Calculated properties

Formula & Symmetry & System & Theory & Remark & Result & experiment \\
\hline
MgAl & R-3m & - & DFT-LDA & - & density of states within about 0.2 eV of the Fermi level 0.409 states/eV per atom; mean Fermi velocity 12.03 10⁵ m/s & - \\
HfZrBr8 & P2, monoclinic & - & r²SCAN+D3(BJ) & doubtful & mean electron mass 5.50 m_e & - \\
SiGe5N8 & Cc, monoclinic & neutral vacant N site (site 2 of 8), 28-atom host supercell & DFT-LDA & doubtful & net spin moment of the cell 0.500 μB; largest spin moment on one atom 0.179 μB & - \\
ferroelectric sodium nitrite & - & (110) slab, t_film = 8.9 Å & r2SCAN meta-GGA & - & theoretical smallest direct gap 2.897 eV & bulk NaNO2 (Imm2): optical gap 3.22 eV (77 K, optical absorption onset) \\